DFT results

Task: estimate the r2SCAN meta-GGA result for MgTiF6 (Fm-3m).
Answer: length of lattice vector a 7.677 angstrom, mass per unit volume 2.733 g/cm^3 and average nearest-neighbour interatomic distance 1.883 angstrom

Task: estimate the mBEEF result for Cd2Al3GaTe8 (C2).
Answer: harmonic average of the effective mass of holes over crystal directions 0.378 m0

Task: estimate the BLYP result for Tl2TaSCl5 (I4mm) (remark: doubtful).
Answer: effective mass of electrons 1.80 m0

Q: What does r2SCAN meta-GGA give for NiAlSn (F-43m) (with the lattice vectors of NiAlGe)?
A: The Debye temperature from elastic constants is 408.0 K.

Q: What does HSE06 hybrid DFT give for TiNi5 (Cmmm)?
A: The V/N is 11.1 Å³ per atom.

Task: estimate the HSE06+D3(BJ) result for Pd3TaTeSe7 (Pm) (uniaxially strained by +1.2% along [001]).
Answer: V/N 20.4 Å³ per atom

Q: What does DFT-LDA give for CB4Cl6O (R3m)?
A: The formation enthalpy is -0.79 eV atom⁻¹.

Q: What does DFT (PBEsol) give for MoO2 (Pa-3) (+2.4% shear strain between [001] and [110])?
A: The DOS within ~0.4 eV of EF is 0.490 states/eV per atom, the spin polarization ratio near the Fermi energy is 23.89 %, the maximum site-projected spin moment is 1.694 Bohr magnetons, the ΔE vs. the undeformed cell is 2.308 meV/atom and the shear stress τ is 2.965 GPa.

Q: What does r2SCAN meta-GGA give for In7GaSb5As3 (P3m1)?
A: The V/N is 32.0 Å³ per atom.

Q: What does N12 give for MnBi2O6 (P-31m) (remark: not the ground state)?
A: The formation enthalpy is -0.96 eV atom⁻¹.

Task: estimate the DFT (PBEsol) result for wurtzite InP (P6_3mc).
Answer: V/N 25.4 Å³ per atom
In the lab, InP (F-43m) shows a volume of 25.03 Å³/atom (diffraction).

Q: What does DFT (PBEsol) give for PtIr2Si2 (P-3m1) (remark: doubtful)?
A: The cell length c is 5.198 angstrom.

Q: What does r2SCAN meta-GGA give for PdAuAg2Bi6 (P2)?
A: The mean first-shell distance at the Bi site is 3.197 angstrom.

Task: estimate the r2SCAN meta-GGA result for Pd3Cu2In2 (R-3m) (ε_biax = -0.5% in the (0001) plane).
Answer: strain perpendicular to the (0001) plane 0.264 %

Task: estimate the DFT (PBEsol) result for Sn3Sb (I-42d).
Answer: V/N 27.3 Å³ per atom

Q: What does PET-OMat-S (machine-learned potential) give for BeHg4Se3S2 (Imm2)?
A: The bulk elastic modulus is 51 GPa.

Q: What does rMS-RPBEl give for CrAuSe4 (P2/m) (↑↑↓ spin order)?
A: The maximum site-projected spin moment is 3.012 Bohr magnetons and the relative energy (ferromagnetic start = 0) is -8.226 meV per Cr atom.

Task: estimate the SevenNet-0 (machine-learned potential) result for La4Ni8AgPdSb6 (I-42m).
Answer: formation enthalpy -0.64 eV atom⁻¹

Task: estimate the DFT (PBEsol) result for cubic double perovskite Sr2AlTaO6 (ε_biax = +1.5% in the (110) plane) (remark: doubtful).
Answer: harmonic average of the effective mass of holes over crystal directions 1.146 m0

Q: What does DFT (PBEsol) give for In8Ge3 (C2/m) (+3.6% (001) biaxial strain, out-of-plane dimension fixed)?
A: The average nearest-neighbour interatomic distance is 3.086 angstrom, the distance from indium to the closest atom in its first coordination shell is 3.131 angstrom and the first-shell In bond distance (max.) is 3.610 angstrom.

Q: What does DFT (PBEsol) give for cubic TiS2 (uniaxially strained by -2.4% along [001])?
A: The ΔE vs. the undeformed cell is 2.231 meV/atom and the uniaxial tensile stress (negative in compression) is -1.376 GPa.

Q: What does r2SCAN meta-GGA give for Hg2Mn2STe3 (Pmmm)?
A: The formation enthalpy is -0.29 eV atom⁻¹.

Q: What does DFT (PBEsol) give for Li6Pb4TaNbN8 (C2)?
A: The V/N is 14.4 Å³ per atom.

Task: estimate the DFT (PBEsol) result for Ra2SH2 (I4/mmm).
Answer: bulk elastic modulus 38 GPa